Calculations on an atomically thin sheet of Sb4Se3S3 with DFT-LDA yield a hole conductivity effective mass (directional harmonic mean) of 0.534 mₑ. Calculations on Ti2CTe2 (I4/mmm) with rev-vdW-DF2 yield a density of states N(E) averaged over approximately EF ± 0.2 eV of 0.810 states/eV per atom. Calculations on a substitutional Sb impurity at the Si site (site 2 of 2) in SnSi2N4 (P2_1/m) (1 of 8 replaced) with PET-OMat-S (machine-learned potential) yield a ΔE_sub of 5.2 eV. With HSE, we obtain for an atomically thin sheet of orthorhombic germanium(II) sulfide (thickness of 4 layers) a computed lowest direct bandgap of 1.955 eV. In the lab, bulk GeS (Pnma) shows a smallest direct gap of 1.6 eV (single crystal, room-temperature absorption). Calculations on the (11-20) surface plane of Sn4C3Ge (R3m) (3.8 Å thick layer) with PET-MAD-S 1.6 (machine-learned potential) yield a surface energy σ of 0.9 J m-2. Calculations on Cd3ZnSe2Te2 (Cm) with PET-OMat-S (machine-learned potential) yield an average volume per atom of 31 A^3/atom. Calculations on zinc-blende indium monophosphide (F-43m) with PET-OMat-S (machine-learned potential) yield a bulk modulus B0 of 58 GPa. Experimentally, InP (F-43m) has a bulk modulus of 72.47 GPa. Calculations on Mg2CdS3 (Cmc2_1) with rev-vdW-DF2 yield a computed electronic band gap of 2.6 eV. With GGA-PBE, we obtain for In2AlGa3N6 (Cm) an average distance from Ga to its 4 nearest neighbors of 1.995 angstrom and an average distance from Al to its 4 nearest neighbors of 1.935 angstrom. Calculations on MnZn4Se5 (R3m) with r²SCAN yield a net magnetic moment μ of 0.5 μB/atom. Calculations on Al2TaNbO8 (Cm) with SevenNet-l3i5 (machine-learned potential) yield a maximum phonon frequency at Γ (simulation cell) of 936.8 1/cm. With DFT-LDA, we obtain for a neutral Al interstitial in Al2GaP3 (P3m1) (24-atom cell) (remark: doubtful) a total spin magnetic moment of the cell of 0.000 μ_B and a largest local magnetic moment (spin contribution) of 0.000 μ_B.